crystal & space group & system & expt. & method & remark & result \\
\hline
Lu$_{3}$GeS$_{2}$ & P$\bar{3}$m1 & - & - & HSE & - & volume 21.3 Å³/atom \\
YNi2B2 & C2/c & - & - & r²SCAN & - & formation energy -0.60 eV/atom \\
CuIn$_{2}$ & Fm$\bar{3}$m & - & - & SevenNet-l3i5 (machine-learned potential) & without LO-TO splitting & highest zone-center phonon frequency 133 cm-1 \\
AlAsO4 & P2/c & - & AlAsO4 (trigonal, P3121): refractive index 1.596 (at 589.6 nm) & r²SCAN & - & lowest optical phonon at the zone centre (negative if imaginary) 232.2 cm⁻¹; mean electronic relative permittivity 3.709; long-wavelength refractive index (mean over directions) 1.926 \\
Sn$_{3}$GeSi$_{10}$ & R3m & - & - & GGA-PBEsol & - & volume 23.0 Å³/atom \\
Zn$_{2}$SiO$_{4}$ & I$\bar{4}$2m & - & - & rigid-ion Morse (force field) & - & bulk modulus 112 GPa \\
ordered In$_{0.25}$Al$_{0.75}$As & P$\bar{4}$3m & -0.8% uniaxial strain along [001] & - & HSE & - & calculated smallest direct gap 2.163 eV \\
NbAu2 & I4/mmm & - & NbAu2 (P6/mmm): volume 16.89 Å³/atom (diffraction) & vdW-DF3-opt1 & - & volume 17.3 Å³/atom \\
Li$_{5}$CuO$_{4}$ & C2/m & -1% biaxial strain in the (100) plane & - & PBEsol+U & - & volume 9.5 Å³/atom \\
KAlS2 & R-3m & - & - & HSE & - & bulk modulus 61 GPa \\
LiVTe$_{2}$ & P6$_{3}$/mmc & - & - & r²SCAN & - & lowest optical phonon at the zone centre (negative if imaginary) 35.95 cm⁻¹ \\
NbCdGa$_{2}$ & P4/mmm & - & - & MS-PBEl & - & formation energy -0.10 eV/atom \\
NiAu$_{2}$Zn$_{3}$ & P4/mmm & - & - & SevenNet-0 (machine-learned potential) & doubtful: it relaxed to a cell whose proportions differ from the given one's by over 8% & bulk modulus 121 GPa \\
NbMoNiAl & F$\bar{4}$3m & - & - & LDA & - & volume 14.2 Å³/atom \\
ordered Ta$_{0.5}$Nb$_{0.5}$Au$_{4}$ & Cmmm & - & - & HSE & - & density of states within about 0.4 eV of the Fermi level 0.377 states/eV per atom \\
CsPO3 & Immm & - & - & r²SCAN & - & highest zone-centre vibration of the computed cell 1280 cm⁻¹ \\